cubic CdS (space group No. 216) by DFT (r2SCAN) → directionally averaged lattice thermal conductivity κ_L at room temperature 16.17 W/m·K, average κ_L at room temperature (isotopically pure) 17.10 W/m·K [measured: CdS (P63mc): thermal conductivity 16 W/(m K) (300 K)]
Ge2Si3 (space group No. 166) by PET-OMAD-S (machine-learned potential) → directionally averaged lattice thermal conductivity κ_L at room temperature 55.77 W/m·K, lattice thermal conductivity perpendicular to the c axis at room temperature 63.68 W/m·K, lattice contribution to the c-axis thermal conductivity at room temperature 39.94 W/m·K, average κ_L at room temperature (isotopically pure) 64.84 W/m·K